DFT results

Calculations on BiCdSe$_{2}$I (space group C2/m, no. 12) with r2SCAN, of the electrons alone, at long wavelengths yield a birefringence of 0.478 and a refractive index of 3.075.
With r2SCAN, of the electrons alone, at long wavelengths, we obtain for Cs$_{3}$Bi$_{2}$Cl$_{9}$ (space group P$\bar{3}$m1, no. 164) a birefringence of 0.002 and a refractive index of 1.820.
Calculations on P$_{4}$O$_{7}$ (space group P1, no. 1) with HSE06, of the electrons alone, at long wavelengths yield a birefringence of 0.145 and a refractive index of 1.575.
Calculations on SrCd2As2 (space group P-3m1) with r2SCAN, of the electrons alone, at long wavelengths yield a birefringence of 0.224 and a refractive index of 3.350.
With r2SCAN, of the electrons alone, at long wavelengths, we obtain for Be2B3P7O24 (space group P2) a birefringence of 0.011 and a refractive index of 1.583.
With r2SCAN, of the electrons alone, at long wavelengths, we obtain for MgAl$_{2}$Se$_{4}$ (space group R$\bar{3}$m, no. 166) a birefringence of 0.057 and a refractive index of 2.290.
With r2SCAN, of the electrons alone, at long wavelengths, we obtain for ThCu2P2 (space group P-3m1) a birefringence of 0.328 and a refractive index of 4.601.
Calculations on RhVO$_{4}$ (space group I4$_{1}$md, no. 109) with r2SCAN, of the electrons alone, at long wavelengths yield a birefringence of 0.204 and a refractive index of 3.970.
Calculations on CsCuZrSe$_{3}$ (space group Cmcm, no. 63) with r2SCAN, of the electrons alone, at long wavelengths yield a birefringence of 1.036 and a refractive index of 2.914.
Calculations on RbGeBr3 (space group R3m) with r2SCAN, of the electrons alone, at long wavelengths yield a birefringence of 0.004 and a refractive index of 2.353.
With r2SCAN, of the electrons alone, at long wavelengths, we obtain for Rb4Sr2Sb2O (space group I4/mmm) a birefringence of 0.220 and a refractive index of 2.485.
Calculations on Cs4MgGe3Cl12 (space group R3m) with r2SCAN, of the electrons alone, at long wavelengths yield a birefringence of 0.020 and a refractive index of 1.929.
Calculations on RbNa$_{2}$Nb$_{3}$O$_{9}$ (space group P3c1, no. 158) with r2SCAN, of the electrons alone, at long wavelengths yield a birefringence of 0.089 and a refractive index of 2.210.
Calculations on SbSeI (space group Pnma, no. 62) with r2SCAN, of the electrons alone, at long wavelengths yield a birefringence of 0.918 and a refractive index of 3.128.
With r2SCAN, of the electrons alone, at long wavelengths, we obtain for BiScB2S6 (space group R-3) a birefringence of 0.352 and a refractive index of 2.854.
Calculations on BaPb$_{2}$F$_{6}$ (space group I4/mmm, no. 139) with r2SCAN, of the electrons alone yield a birefringence of 0.019 and a refractive index of 1.691.
With r2SCAN, of the electrons alone, we obtain for α-Ga2O3 (space group R-3c) a birefringence of 0.030 and a refractive index of 1.997. As measured, Ga2O3 (R-3c) has a refractive index of 2.01 (film, 269 nm, at 633 nm, spectroscopic ellipsometry).
Calculations on KNa2AgBr4 (space group P4/mmm) with r2SCAN, of the electrons alone, at long wavelengths yield a birefringence of 0.003 and a refractive index of 1.806.
Calculations on Rb$_{2}$PbF$_{6}$ (space group P$\bar{3}$m1, no. 164) with r2SCAN, of the electrons alone, at long wavelengths yield a birefringence of 0.026 and a refractive index of 1.515.
With r2SCAN, of the electrons alone, at long wavelengths, we obtain for RaHfS3 (space group Pnma) a birefringence of 0.226 and a refractive index of 2.494.
With HSE06, of the electrons alone, at long wavelengths, we obtain for Li4(CN2)F2 (space group Pmna) a birefringence of 0.112 and a refractive index of 1.514.
With r2SCAN, of the electrons alone, at long wavelengths, we obtain for RbGeI$_{3}$ (space group Cc, no. 9) a birefringence of 0.273 and a refractive index of 2.255.
With r2SCAN, of the electrons alone, at long wavelengths, we obtain for CsLaCdTe$_{3}$ (space group Cmcm, no. 63) a birefringence of 0.356 and a refractive index of 2.418.
With r2SCAN, of the electrons alone, at long wavelengths, we obtain for CsZn2Cl5 (space group P31m) a birefringence of 0.022 and a refractive index of 1.683.